{"compound": "Ti3Mn2Ag", "space_group": "P4/mmm", "method": "r2SCAN", "heat of formation [eV atom⁻¹]": -0.1}
{"compound": "Tl2MnSnTe4", "space_group": "I-42m", "method": "HSE06", "net spin moment [μ_B/atom]": 0.0}
{"compound": "NaSrAsO4", "space_group": "P6_1", "method": "r2SCAN", "atomic volume [Å^3/atom]": 15}
{"compound": "Ti6Ge5", "space_group": "Ibam", "method": "LDA", "net spin moment [μ_B/atom]": 0.0}
{"compound": "A15 Ti3Au", "system": "spin-paired calculation", "method": "r2SCAN", "crystallographic density Dx [g/cm^3]": 8.61, "cohesive energy [eV atom⁻¹]": 4.75, "N(EF) [per eV per atom]": 0.859}
{"compound": "Li2SrSnTe4(001) surface", "space_group": "I-42m", "method": "r2SCAN+rVV10", "surface energy γ [J/m²]": 0.4}
{"compound": "CuAlTe2", "space_group": "I-42d", "method": "the RPA on a second structure type (on r2SCAN's orbitals)", "RPA relative energy of the α-NaFeO2-type phase [meV atom⁻¹]": 254, "abs(ΔE_RPA) relative to the alpha-NaFeO2-type phase [meV atom⁻¹]": 254}
{"compound": "La6OsO12", "space_group": "R-3", "method": "r2SCAN", "remark": "the magnetic order is undecided", "maximum local moment m_max [μ_B]": 0.90, "Js [T]": 0.08, "energy by which FM order is favored over the best competing order [meV per magnetic atom]": 0.0}
{"compound": "MnGe(10-10) surface", "space_group": "P6_3/mmc", "method": "r2SCAN", "electron work function [eV]": 4.7}
{"compound": "BeTe", "space_group": "F-43m", "method": "diffusion Monte Carlo on cohesion (with LDA's fixed nodes, against r2SCAN)", "DMC correction to E_coh [eV atom⁻¹]": -0.10}
{"compound": "Y2O2Se", "space_group": "P-3m1", "method": "AFQMC on the volume (with the RPA's size correction)", "auxiliary-field QMC bulk modulus B [GPa]": 124.4, "AFQMC equilibrium volume [Å^3/atom]": 17.10, "ΔV/V (AFQMC − DFT) [%]": -1.2}
{"compound": "orthorhombic MgSiN2(210) surface", "space_group": "Pna2_1", "method": "r2SCAN+rVV10", "surface energy γ [J/m²]": 2.4}
{"compound": "HoMoB4", "space_group": "Pbam", "method": "HSE06, without spin-orbit coupling", "remark": "4f levels left out", "computed band-gap energy (Eg) in the PV cell [eV]": 0.51}
{"compound": "InO(OH)", "space_group": "Pmn2_1", "method": "r2SCAN+rVV10", "crystallographic density Dx [g/cm^3]": 6.18, "energy above the lowest-energy combination of other phases [meV atom⁻¹]": -10, "cohesive energy [eV atom⁻¹]": 4.30, "measured": "density = 6.25 g/cm³ (X-ray density)"}
{"compound": "RaSrNI", "space_group": "R-3m", "method": "HSE06", "computed smallest direct gap [eV]": 2.28, "computed band gap including spin-orbit coupling [eV]": 2.00}
{"compound": "Heusler Co2TiAl", "space_group": "Fm-3m", "method": "the RPA on formation and cohesion (on r2SCAN's orbitals)", "RPA atomization energy per atom [eV atom⁻¹]": 4.54}
{"compound": "Sr2Ca2Sb2O", "space_group": "I4/mmm", "method": "r2SCAN+rVV10", "atomic volume [Å^3/atom]": 27}
{"compound": "ZrTi3N4", "space_group": "Cmmm", "method": "PBEsol", "crystallographic density Dx [g/cm^3]": 6.06, "energy above the lowest-energy combination of other phases [meV atom⁻¹]": 49, "N(EF) [per eV per atom]": 0.41}
{"compound": "SmVSb3", "space_group": "Pbcm", "method": "PBEsol", "remark": "4f levels left out", "computed Eg [eV]": 0.0}
{"compound": "TaVGa", "space_group": "Imma", "method": "r2SCAN", "maximum local moment m_max [μ_B]": 0.65, "Js [T]": 0.00, "Fermi-level spin polarization magnitude [%]": 0.00, "energy by which FM order is favored over the best competing order [meV per magnetic atom]": -9}
{"compound": "2H-WTe2", "space_group": "P6_3/mmc", "method": "r2SCAN+rVV10", "heat of formation [eV atom⁻¹]": -0.1, "measured": "WTe2 (Pmn21): formation enthalpy = -38 kJ/mol (single crystal, 298.15 K, fluorine combustion calorimetry)"}
{"compound": "layered LiCoO2", "space_group": "R-3m", "system": "no spin", "method": "r2SCAN", "heat of formation [eV atom⁻¹]": -1.8, "measured": "LiCoO2 (R-3m): formation enthalpy = -679.6 kJ/mol (powder, 300 K)"}
{"compound": "MnFe4", "space_group": "Fmmm", "method": "r2SCAN", "atomic volume [Å^3/atom]": 12}
{"compound": "Sc2TeS", "space_group": "R3m", "method": "r2SCAN", "atomic volume [Å^3/atom]": 21}
{"compound": "LuGaO3", "space_group": "P6_3cm", "method": "r2SCAN0", "computed smallest direct gap [eV]": 5.82, "computed band gap including spin-orbit coupling [eV]": 5.80, "crystallographic density Dx [g/cm^3]": 8.34, "energy above the lowest-energy combination of other phases [meV atom⁻¹]": 20, "measured": "LuGaO3 (phase not stated): density = 8.8 g/cm³"}
{"compound": "half-Heusler ZrPtPb", "method": "r2SCAN, for one domain at 0 K", "magnitude of the longitudinal piezoelectric coefficient d33 along c [pC/N]": 0.0}
{"compound": "KSnS3", "space_group": "P-1", "method": "r2SCAN+rVV10", "atomic volume [Å^3/atom]": 26}
{"compound": "Li2HfTeO6(01-12) surface", "space_group": "R3", "method": "r2SCAN", "surface energy γ [J/m²]": 1.5}
{"compound": "NdFeO3", "space_group": "Pnma", "method": "derived from the RPA on the spins' coupling (on r2SCAN+U's orbitals)", "RPA stabilisation of the most favourable antiparallel state with respect to the ferromagnet [meV per magnetic atom]": 191}
{"compound": "C15 PrOs2", "method": "the Hubbard-I limit (on PBEsol, with multiplets scaled to measurement)", "valence state of the f-block ion (Hubbard-I limit)": 3, "valence-band-to-f charge-transfer energy in the Hubbard-I approximation [eV]": 3.4}
{"compound": "Hf3TiN2", "space_group": "Amm2", "method": "r2SCAN", "crystallographic density Dx [g/cm^3]": 11.59, "energy above the lowest-energy combination of other phases [meV atom⁻¹]": 35, "cohesive energy [eV atom⁻¹]": 6.91, "N(EF) [per eV per atom]": 0.42}
{"compound": "Li2Cu5Si4O14", "space_group": "P-1", "method": "HSE06", "computed smallest direct gap [eV]": 4.13, "crystallographic density Dx [g/cm^3]": 4.00, "energy above the lowest-energy combination of other phases [meV atom⁻¹]": 8}